Calculated properties

According to PBEsol, O6Pb2SnTi (space group P4mm, No. 99) has a volume of 13 Å3/atom.
At the PBE level, Ge4NiPt7Si4 (space group Pm, No. 6) shows a volume of 16 Å3/atom.
According to PET-OMat-S (machine-learned potential), Ag3Cu3Sn2 (space group Pm, No. 6) has a volume of 17 Å3/atom.
According to MACE-MPA-0 (machine-learned potential), epsilon-FeSi (space group P213) (at 8 GPa) has a volume of 10 Å3/atom.
At the SevenNet-l3i5 (machine-learned potential) level, HfO4Sn (space group P21/m, No. 11) shows a volume of 12 Å3/atom.
At the PBEsol level, CdZnO2 (space group P3m1) (+0.75% biaxial strain in the (10-10) plane) shows a volume of 14 Å3/atom.
According to PBEsol, GeO2 (space group P6422) has a volume of 16 Å3/atom. In the lab, GeO2 (P42/mnm) shows a volume of 9.21 Å³/atom (diffraction).
At the PET-OMat-S (machine-learned potential) level, cadmium sulphide (CdS) (space group P3m1, No. 156) (+3% (0001) biaxial strain) shows a volume of 27 Å3/atom. When unstrained CdS (F-43m) is measured, the volume is 24.81 Å³/atom (diffraction).
According to PET-MAD-S 1.6 (machine-learned potential), Ga3AlN4 (space group Cm) (Cm order with 33% unlike pairs) has a volume of 11 Å3/atom.
According to PBEsol, cubic BTO (space group Pm-3m, No. 221) (under uniaxial strain of -1% in the [001] direction) has a volume of 13 Å3/atom. Experimentally, unstrained BaTiO3 (Pm-3m) has a volume of 12.86 Å³/atom (diffraction).
At the PBE level, rock-salt strontium telluride shows a volume of 38 Å3/atom.
According to PET-MAD-S 1.6+D3(BJ) (machine-learned potential), Al2InN4Y (space group Pmm2, No. 25) has a volume of 11 Å3/atom.
According to PET-OMat-S (machine-learned potential), In2PSb (space group R-3m) (+3% biaxial strain in the (0001) plane) has a volume of 25 Å3/atom.
At the PBEsol level, Cd3Pt3Zn2 (space group Pmm2, No. 25) shows a volume of 16 Å3/atom.
According to PET-MAD-S 1.6 (machine-learned potential), Cd5Pb3Te8 (space group Cm, No. 8) has a volume of 36 Å3/atom.
According to r2SCAN, AgCs3S (space group P63/mmc, No. 194) has a volume of 54 Å3/atom.
At the SevenNet-0 (machine-learned potential) level, AgAuBi2K4 (space group C2/m, No. 12) (+1% (100) biaxial strain) shows a volume of 36 Å3/atom.
According to PBE, K5NaSe3 (space group P-62m, No. 189) (under an applied pressure of 1.5 GPa) has a volume of 34 Å3/atom.
At the PBEsol level, α-calcium fluoride shows a volume of 13 Å3/atom. When it is measured, the volume is 13.59 Å³/atom (298 K, diffraction).
At the PET-OMat-S (machine-learned potential) level, simple cubic Ge (space group Pm-3m) shows a volume of 20 Å3/atom. In the lab, Ge (Fd-3m) shows a volume of 22.63 Å³/atom (diffraction).
At the SevenNet-0 (machine-learned potential) level, zinc-blende silver(I) bromide shows a volume of 31 Å3/atom. In the lab, AgBr (Fm-3m) shows a volume of 24.07 Å³/atom (diffraction).
At the MACE-MPA-0 (machine-learned potential) level, Lu4Ti3O12 (space group R-3) shows a volume of 11 Å3/atom.
At the rev-vdW-DF2 level, GeSSnTe (space group R3m, No. 160) (-3.6% (0001) biaxial strain) shows a volume of 27 Å3/atom.
At the PBEsol level, CoCu3Al4 (space group P3m1) shows a volume of 13 Å3/atom.
According to PBEsol+U, δ-V2O5 (space group C2/c) has a volume of 10 Å3/atom. When V2O5 (Pmmn) is measured, the volume is 12.91 Å³/atom (diffraction).
According to PBEsol, MnTe2Zn (space group Pmmm, No. 47) (+2.25% (010) biaxial strain) has a volume of 23 Å3/atom.
According to PBEsol, CaFe4Ta (space group F-43m, No. 216) (+3% (001) biaxial strain) has a volume of 14 Å3/atom.
According to r2SCAN, Cd5O6Zn (space group P-3m1, No. 164) (under an applied pressure of 20 GPa) has a volume of 11 Å3/atom.
At the LDA level, As2Bi2Nb3Ta (space group Pmm2, No. 25) shows a volume of 20 Å3/atom.
According to rVV10, PdSSe (space group P21/c, No. 14) has a volume of 21 Å3/atom.
According to PBE+U, F7Li2MnSc (space group Imma, No. 74) has a volume of 14 Å3/atom.
At the PBE+D3(BJ) level, S2SeZn3 (space group P3m1, No. 156) (-1.2% (11-20) biaxial strain) shows a volume of 20 Å3/atom.